Simulation summary

At the MACE-MPA-0 (machine-learned potential) level, delafossite CuTaN2 (space group R-3m) (+1.2% biaxial strain in the (0001) plane) shows a volume of 13.0 Å³ per atom. In the lab, unstrained CuTaN2 (R-3m) shows a volume of 12.38 Å³/atom (293 K, diffraction).
According to CHGNet 0.3.0 (machine-learned potential), Nb$_2$VN$_3$ (space group #8) (+3% strain applied along the [001] axis) has a volume of 10.4 Å³ per atom.
At the AM05 level, Na$_2$PNO$_6$ (space group #6) shows a volume of 14.3 Å³ per atom.
According to PBEsol, Mo3Fe3Ga2 (space group R-3m) has a volume of 13.0 Å³ per atom.
At the MACE-MPA-0 (machine-learned potential) level, LaSbSc$_2$O$_6$ (space group #155) shows a volume of 13.4 Å³ per atom.
According to PBE, InGaAsBi (space group #25) has a volume of 31.5 Å³ per atom.
At the PBE level, Sn$_3$SiGe$_4$ (space group #156) shows a volume of 27.9 Å³ per atom.
According to PBE+D2, ScAlN2 (space group P4/mmm) (+1.6% biaxial strain in the (100) plane) has a volume of 10.4 Å³ per atom.
According to PBE, 4H-SrMnO3 (space group P63/mmc) (remark: not the ground state) has a volume of 12.1 Å³ per atom. Experiment gives it a volume of 11.64 Å³/atom (diffraction).
According to r2SCAN+rVV10, ZrMoSe$_3$Te (space group #156) (under biaxial strain of -0.8% in the (0001) plane) has a volume of 23.8 Å³ per atom.
At the PBE level, NbMo$_3$N$_4$ (space group #187) (under biaxial strain of +1% in the (0001) plane) shows a volume of 10.4 Å³ per atom.
According to GFN1-xTB (tight binding), GaAl$_3$P$_3$As (space group #8) (under biaxial strain of -1% in the (001) plane) has a volume of 21.4 Å³ per atom.
At the PBEsol level, Mg$_2$ZnO$_3$ (space group #156) (33% unlike-species pairs, P3m1 ordering) shows a volume of 11.9 Å³ per atom.
At the PET-OMAD-S (machine-learned potential) level, TiTa$_3$NbC$_5$ (space group #44) (-0.75% strain applied along the [001] axis) shows a volume of 10.7 Å³ per atom.
At the PBE level, PtNi$_3$Si$_4$ (space group #6) (under biaxial strain of -1.5% in the (100) plane) shows a volume of 12.8 Å³ per atom.
At the LDA level, SnGe$_3$Si$_2$N$_8$ (space group #6) (under biaxial strain of +1% in the (001) plane) shows a volume of 12.2 Å³ per atom.
At the PBE level, CuScO2 (space group P4/mmm) shows a volume of 10.7 Å³ per atom. In experiments on CuScO2 (P63/mmc), the volume is 12.79 Å³/atom (300 K, diffraction).
According to PBE, SrPbHf$_2$O$_6$ (space group #123) has a volume of 14.2 Å³ per atom.
At the PBE level, IrPtGeSi (space group #6) shows a volume of 15.6 Å³ per atom.
At the PBE+D3(BJ) level, BiAsSeTe$_2$ (space group #160) shows a volume of 28.4 Å³ per atom.
At the PBE level, NbVSi$_2$ (space group #65) shows a volume of 14.5 Å³ per atom.
According to PBE+D3(BJ), tetragonal SiS$_2$ has a volume of 21.2 Å³ per atom. In experiments on it, the volume is 21.34 Å³/atom (diffraction).
According to PBEsol, orthorhombic KNbO$_3$ (under biaxial strain of -1.5% in the (100) plane) has a volume of 12.5 Å³ per atom. Experiment gives unstrained KNbO3 (Amm2) a volume of 12.94 Å³/atom (diffraction).
At the PBEsol level, SmOCl (space group P4/nmm) shows a volume of 17.2 Å³ per atom. Experiment gives SmOCl (P4/nmm) a volume of 17.76 Å³/atom (diffraction).